Computed values

With HSE06 hybrid DFT, we obtain for AgGaSnSe4 (silver gallium tin selenide) [I-4, #82] a theoretical E_gap of 1.86 eV. Measurements on AgGaSnSe4 (tetragonal) find a band gap of 1.7 eV.

Calculations on GdThBi2 [R-3m] with r2SCAN meta-GGA yield a theoretical E_gap of 0.00 eV.

Calculations on the fcc quicksilver (100) surface with r2SCAN meta-GGA yield a work function Φ of 4.58 eV. When Hg (solid, R-3m) is measured, the work function is 4.49 eV (83 to 234 K, photoelectric threshold).

Calculations on wurtzite boron monophosphide with r2SCAN+rVV10 yield a relative energy of the rock-salt structure of 1172 meV per atom.

With r2SCAN meta-GGA, we obtain for NbNi15Sb4 [C2/m] a theoretical E_gap of 0.00 eV.

Calculations on sodium hexafluoroscandate (Na3ScF6) [P21/c, #14] with HSE06 hybrid DFT yield a theoretical minimum direct energy gap of 9.48 eV.

Calculations on Na2Al2TeS3 [Fmm2, #42] with r2SCAN meta-GGA yield a net magnetization of 0.00 μ_B/atom.

With r2SCAN meta-GGA, we obtain for stannite-type Cu2CoGeSe4 a mass density of 5.59 g/cm3, a decomposition energy (negative if stable) of 11 meV per atom and a cohesion energy of 3.63 eV atom⁻¹. As measured, Cu2CoGeSe4 (I-42m) has a density of 5.55 g/cm³ (tetragonal).

With r2SCAN+U, we obtain for LiCo2O4 (lithium cobalt oxide) [C2/c, #15] a ΔH_f of -1.40 eV atom⁻¹.

With r2SCAN meta-GGA, we obtain for Ag2HgSiSeS3 [Pmn21, #31] an incompressibility of 56 GPa.

Calculations on the (10-12) surface of SrBi2O6 (strontium bismuth oxide) [P-31m, #162] with r2SCAN+rVV10 yield a surface energy σ of 1.19 J/m2.

Calculations on ZnTeO4 [F-43m] with the RPA on the bulk modulus (on r2SCAN's orbitals) yield a B_0 (RPA) of 62.8 GPa.

Calculations on Ba2CeMnO5 (barium cerium manganese oxide) [Pnma, #62] with HSE06 hybrid DFT yield a net magnetization of 0.00 μ_B/atom.

With r2SCAN meta-GGA, we obtain for MoBe3 [R-3m] an incompressibility of 184 GPa.

With spin-polarised G0W0 from r2SCAN+U, we obtain for BaFeTeO6 [P312] (start: r²SCAN+U) a G0W0 quasiparticle energy of the lowest unoccupied d level measured from E_C (r2SCAN+U start) of 1.14 eV.

With r2SCAN, quasi-harmonic to first order, we obtain for TiTa2B2 [P4/mbm] an average linear CTE at 300 K (r2SCAN) of 5.6 ppm/K, a linear thermal expansivity α averaged from 300 K to 1000 K using the r2SCAN meta-GGA of 6.7 ppm/K, a r2SCAN Grüneisen parameter γ at 300 K of 1.48 and a thermal pressure coefficient αK_T at 300 K calculated with r²SCAN of 4.04 MPa/K.

Calculations on the Mn-Be compound MnBe3 [P4/mmm, #123] with the RPA on formation and cohesion (on r2SCAN's orbitals) (remark: from α-Mn) yield a RPA energy of formation ΔE_f of -0.143 eV atom⁻¹.

Calculations on α-quartz GeO2 [P3121] with derived from AFQMC on cohesion (with the RPA's size correction) yield a correlation part of the cohesive energy of 2.04 eV atom⁻¹.

With r2SCAN meta-GGA, we obtain for Cu2BeSnSe4 [I-4] an average volume per atom of 21.5 Å^3/atom.

With r2SCAN+rVV10, we obtain for ZrTa2Se6 (zirconium tantalum selenide) [C2/m, #12] a net magnetization of 0.00 μ_B/atom.

Calculations on the Mn-Ni-Al compound MnNi6Al [P4/mmm, #123] with r2SCAN meta-GGA yield a net magnetization of 0.81 μ_B/atom. In the lab, MnNi6Al (alloy, Pm-3m) shows a saturation moment per atom of 0.4662 μB (vibrating sample magnetometer down to 4.2 K).

Calculations on C7H7N2SBr [C2/c, #15] with G0W0 from r2SCAN yield a theoretical direct–fundamental quasiparticle gap difference (G₀W₀, electron–hole interaction neglected) of 0.10 eV.

Calculations on the Ta-Nb-Ru compound Ta4Nb4Ru [I4/mmm, #139] with r2SCAN meta-GGA yield a shear modulus of elasticity of 52 GPa and a Young's modulus (Y) of 143 GPa.

Calculations on CsLaTe2 (cesium lanthanum telluride) [R-3m, #166] with r2SCAN+rVV10 yield a net magnetization of 0.00 μ_B/atom.

Calculations on Ba2PCl [R-3m, #166] with diffusion Monte Carlo on cohesion (with LDA's fixed nodes, against r2SCAN) yield a cohesive energy correction ΔE_coh from diffusion quantum Monte Carlo of -0.12 eV atom⁻¹.

With r2SCAN meta-GGA, we obtain for LaMn2Ge2 [I4/mmm] a shear modulus of elasticity of 56 GPa and a Young's modulus (Y) of 136 GPa.

Calculations on spinel copper cobalt sulfide with r2SCAN+rVV10 yield a mass density of 4.96 g/cm3, a decomposition energy (negative if stable) of -43 meV per atom, a cohesion energy of 4.31 eV atom⁻¹ and an electronic density of states at the Fermi level N(E_F) of 0.57 per eV per atom. In the lab, CuCo2S4 (Fd-3m) shows a density of 4.83 g/cm³ (carrollite, calculated from X-ray cell).

Calculations on PbSb2O6-type calcium metaantimonate with r2SCAN meta-GGA yield a ΔH_f of -2.07 eV atom⁻¹.

With r2SCAN+rVV10, we obtain for Cd3Ga2S6 (cadmium gallium sulfide) [R3, #146] a theoretical E_gap of 2.05 eV.

Calculations on SrCaCl2F2 [P4/nmm, #129] with HSE06 hybrid DFT yield a theoretical minimum direct energy gap of 6.92 eV.

Calculations on the (331) surface of half-Heusler MgNiBi [F-43m] (no spin) with r2SCAN meta-GGA yield a surface energy σ of 0.95 J/m2.

With r2SCAN+rVV10, we obtain for the (001) surface of AgBi2F12 (silver bismuth fluoride) [P-1, #2] a surface energy σ of 0.16 J/m2.